Q: What does HSE06 give for trigonal ZnMgSi2O6 (P3m1) (fixed CdZnSi2O6 cell)?
A: The calculated band-gap energy is 2.37 eV.

Q: What does HSE06 give for monoclinic Mn2TiS6 (C2/m) (at 4 GPa)?
A: The calculated band-gap energy is 0.00 eV.

Measurements on MoTe2 (P21/m) find a band gap of 0.01 eV (film, 1 layer, Arrhenius fit of resistance near charge neutrality).
Task: estimate the r2SCAN+D3(BJ) result for monoclinic MoTe2 (P2_1/m) (shear strain of +3.38% between the [001] and [010] directions).
Answer: calculated band-gap energy 0.00 eV

Task: estimate the r2SCAN result for CaScPd2As2 (P-3m1).
Answer: calculated band-gap energy 0.00 eV

Task: estimate the WC result for rhombohedral VAuS2 (R-3m) (at 10 GPa).
Answer: calculated band-gap energy 0.00 eV

Q: What does HISS give for tetragonal CuPd2Co2 (I4mm)?
A: The calculated band-gap energy is 0.00 eV.

Q: What does B3LYP give for monoclinic ZnCd2PbSe4 (Cm)?
A: The calculated band-gap energy is 1.25 eV.

Task: estimate the r2SCANh result for triclinic C8H6IN (P-1).
Answer: calculated band-gap energy 3.96 eV

Q: What does HSE06 give for monoclinic MnNa2F6 (C2/m) (fixed Ag2MnF6 cell)?
A: The calculated band-gap energy is 5.29 eV.

Q: What does N12-SX give for AuCuBi2O2S2 (P-4m2)?
A: The calculated band-gap energy is 1.08 eV.

Q: What does r2SCAN give for orthorhombic ReCoSe4 (Cmmm)?
A: The calculated band-gap energy is 0.00 eV.

Q: What does r2SCAN+D3(BJ) give for Sc2CI2 (R-3m) (started as R-3m)?
A: The calculated band-gap energy is 0.33 eV.